Calculated properties

AlB2-type ZrB2 (P6/mmm) by r2SCAN+rVV10 → volume 10.2 A^3/atom; vs observed: volume = 10.18 Å³/atom (diffraction)
Ba2NiWO6 (111) surface (Fm-3m) by r2SCAN+U → H adsorption energy at an anion site -0.42 eV
NbGe (Fm-3m) by r2SCAN → density 7.63 g/cc, atomization energy per atom 5.31 eV per atom, total DOS at the Fermi energy 0.682 per eV per atom
Zr5N3 (C2/c) by r2SCAN → γ (most stable face and termination) 1.82 J m⁻², WF of the most easily formed facet in its most stable termination 3.77 eV